First-principles data

With PBE, we obtain for trigonal NdYO3 (P3m1) (pressurized to 8 GPa) (remark: doubtful: the cells may be in different spin or electronic states, so their differences needn't come from the stated change) a largest spin moment on one atom of 2.813 μB.
With PBE, we obtain for orthorhombic GeSb2SeTe3 (Imm2) (remark: doubtful: the gap is so narrow that the bands may be crossed or inverted) a calculated smallest direct gap of 0.038 eV.
Calculations on orthorhombic NaBSe2 (Amm2) with MACE-MPA-0 (machine-learned potential) yield an energy of formation of -0.46 eV per atom.
With r2SCAN, we obtain for Hf3ZrO8 (P-42m) (-2% uniaxial strain along [001]) a calculated smallest direct gap of 4.885 eV.
With PBE0@PBE, we obtain for monoclinic Y2Tl2S3O (Pm) a calculated smallest direct gap of 3.193 eV.
Calculations on orthorhombic Sn3AgAu7Ni5 (Amm2) with MACE-MPA-0 (machine-learned potential) (remark: without LO-TO splitting) yield a top optical phonon of 197 cm⁻¹.
Calculations on rock-salt CsF with rSCAN yield a mean electron mass of 0.42 electron masses.
With GLLB-SC, we obtain for rhombohedral ordered Mg0.5Cd0.5Te (R3m) (+1.5% biaxial strain parallel to (0001)) a mean electron mass of 0.14 electron masses.
With vdW-DF-cx, we obtain for hexagonal ZnS (P63/mmc) an energy relative to the P63mc structure of 181.4 meV/atom.
Calculations on trigonal ordered Mg0.25Cd0.5Zn0.25O (P3m1) (-4.5% equibiaxial strain in (0001), other strain components zero) with HSEsol yield a calculated band gap of 1.21 eV.
Calculations on hexagonal InCaGe (P-62m) with r2SCAN yield a calculated band gap of 0.00 eV.
Calculations on hexagonal Zn3Eu2Sr2Si5 (P-6m2) with PBE+U yield a volume of 23.6 Å³ per atom.
Calculations on rhombohedral VGaC2 (R3m) with r²SCAN+rVV10 yield a volume of 11.9 Å³ per atom.
With GFN1-xTB (tight binding), we obtain for trigonal GeSn5 (P3m1) (uniaxial strain ∥ [0001]: -1.5%) an energy relative to the unstrained cell of 1.271 meV/atom and a uniaxial stress, positive in tension of -0.675 GPa.
Calculations on monoclinic ordered W0.25Mo0.75S0.5Se1.5 (Cm) (-1.5% biaxial strain parallel to (100)) with r²SCAN+D3(BJ) yield a calculated smallest direct gap of 1.368 eV.
Calculations on rhombohedral Ga5In2P7 (R3m) (+0.75% biaxial strain parallel to (0001)) with PBE yield a strain normal to the (0001) plane of -0.332 %.
Calculations on cubic SnRbF3 (Pm-3m) (using the CsSnF3 cell parameters) with PBE yield a lowest optical phonon at the zone centre (negative if imaginary) of -182.4 cm⁻¹.
With PBE, we obtain for tetragonal Pd2FeMn (I-4m2) (remark: not the ground state) a density of states within about 0.2 eV of the Fermi level of 0.742 states/eV per atom, a mean Fermi velocity of 3.215 10⁵ m/s, a spin polarisation near the Fermi level of -60.39 % and a largest spin moment on one atom of 3.758 μB.
Calculations on trigonal AlGa5N6 (P3m1) (-1.5% biaxial strain parallel to (0001)) with GFN1-xTB (tight binding) yield a volume of 12.6 Å³ per atom.
Calculations on trigonal Ga2NAs (P3m1) (+0.5% biaxial strain parallel to (10-10)) with SCAN yield a calculated band gap of 0.00 eV.
With AM05, we obtain for cubic SrB6 (Pm-3m) (remark: without LO-TO splitting) a top optical phonon of 1252 cm⁻¹.
Calculations on trigonal AlGaBAs3 (P3m1) (+1.6% biaxial strain parallel to (0001)) with LDA yield an energy relative to the unstrained cell of 5.415 meV/atom and a mean in-plane stress, positive in tension of 2.751 GPa.
Calculations on MgZnO2 (P-4m2) (+4.5% shear strain between [100] and [001]) with PBE yield a calculated smallest direct gap of 1.842 eV. In the lab, MgZnO2 (alloy, P63mc) shows a band gap of 4.5 eV (film).
Calculations on AgGd2Ge2 (P4/mbm) with PBE yield a density of 8.370 g/cm³, a mean distance to the nearest neighbour of 2.784 Å, a lattice constant a of 7.225 Å, a lattice constant c of 4.314 Å and a mean distance from the Gd site to its 15 nearest neighbours of 3.377 Å.